DFT results

CdIn₄P₄Se (R3m) by PET-OMat-S (machine-learned potential) => average volume per atom 27.1 Å³/atom
Hf2As (P-62m) by r²SCAN => average volume per atom 19.0 Å³/atom
Cu₂Au₂InSb (Imm2) by r²SCAN => average volume per atom 18.0 Å³/atom
InSbTe3 (P2/m) by r2SCAN+D3(BJ) => average volume per atom 31.9 Å³/atom
Cd3Hg2S3Se2 (C2) by PET-MAD-S 1.6 (machine-learned potential) => average volume per atom 27.0 Å³/atom
Pt₈Ag (P-31m) by PET-OMAD-S (machine-learned potential) => average volume per atom 15.1 Å³/atom
Mg4Hf3ZrRh4Ga4 (P-43m) by PBEsol => average volume per atom 16.5 Å³/atom
Ba₃SrSn₂O₈ (Amm2) by SevenNet-0 (machine-learned potential) => average volume per atom 16.7 Å³/atom
PbSnS₂ (Pmmn) by PBEsol => average volume per atom 24.5 Å³/atom
Cs₂RbAg₃As₂ (R-3m) by HSE06 => average volume per atom 33.6 Å³/atom
Y₂O₂BrI (P4mm) by r2SCAN+D3(BJ) => average volume per atom 22.0 Å³/atom
KZrSe₂F (P2₁/m) by SevenNet-l3i5+D3(BJ) (machine-learned potential) => average volume per atom 24.8 Å³/atom
BaMgF₄ (barium magnesium tetrafluoride) (Cmc2₁) by r²SCAN => average volume per atom 14.5 Å³/atom; vs experiment: volume = 14.44 Å³/atom (100 K, diffraction)
GaSiO₃ (P-31m) by HSE06 => average volume per atom 11.5 Å³/atom
Pd3Au2SnAs2 (Cm) by HSE06 => average volume per atom 17.7 Å³/atom
Zn₂GaNO₂ (Cmc2₁) by SevenNet-0 (machine-learned potential) => average volume per atom 12.2 Å³/atom